Computed values

PET-OMAD-S (machine-learned potential) predicts that trigonal Al1 Ga1 Sb2 [P3m1, #156] (remark: without LO-TO splitting) has a highest Γ-point phonon frequency of 309 cm^-1.
Stillinger-Weber (force field) predicts that tetragonal Cd1 Hg1 S2 [P-4m2, #115] (-1% uniaxial strain parallel to [110]) (remark: without LO-TO splitting) has a highest Γ-point phonon frequency of 368 cm^-1.
RPBE predicts that ZnO [P42/mnm] (+1% uniaxial strain along [001]) (remark: without LO-TO splitting) has a highest Γ-point phonon frequency of 545 cm^-1. Experiment gives ZnO (P63mc) a highest zone-centre phonon of 552 cm⁻¹ (the silent B1 mode, at 10 K, by inelastic neutron scattering, on a single crystal).
MACE-MPA-0 (machine-learned potential) predicts that an ultrathin sheet of In1 Sb1 Te3 (remark: without LO-TO splitting) has a highest Γ-point phonon frequency of 173 cm^-1.